chalcopyrite MgSiP2 (space group I-42d), external pressure of 0.5 GPa | PBEsol+D3(BJ) | V/N: 20.0 Å3/atom; vs measured: MgSiP2 (I-42d) at ambient pressure: volume 20.65 Å³/atom (diffraction)
Ag2Al2Se2TeS (space group P1), external pressure of 4 GPa | PBEsol | V/N: 22.7 Å3/atom